Simulation summary

CdZnO2 (space group P3m1)
functional: DFT-r2SCAN
volume: 14.1 Å³ per atom

magnesium tin oxide MgSnO<sub>2</sub> (space group No. 6)
functional: PBE+D3(BJ)
volume: 15.8 Å³ per atom

Al<sub>2</sub>SiO<sub>5</sub> (space group No. 15)
functional: PET-OMat-S (machine-learned potential)
volume: 8.7 Å³ per atom
measured: Al2SiO5 (P-1): volume = 9.14 Å³/atom (diffraction)

potassium barium iodide KBaI<sub>3</sub> (space group No. 127)
functional: DFT-PBE
volume: 55.6 Å³ per atom